DFT results

Task: estimate the HSE06@PBE result for LiGaO2 (I41/amd).
Answer: calculated E_g^dir 5.389 eV
Experiment gives LiGaO2 (Pna21) a band gap of 5.6 eV (powder, optical band gap).

Task: estimate the SCAN result for zinc silicon nitride (ZnSiN₂) (P3m1, No. 156) (at 4.5 GPa).
Answer: orientationally averaged effective hole mass (harmonic average) 0.751 m₀

Q: What does r²SCAN give for delafossite LaCuO₂ (R3̄m, No. 166) (at 8 GPa)?
A: The volume change is -6.269 %.

Q: What does GGA-PBEsol give for BaAlGeH (P3m1, No. 156) (at 8 GPa) (remark: without LO-TO splitting)?
A: The highest-frequency Γ mode without LO–TO splitting is 1230 1/cm.
As measured, BaAlGeH (P3m1) at ambient pressure has a highest zone-centre phonon of 1250 cm⁻¹ (powder, infrared and inelastic neutron scattering).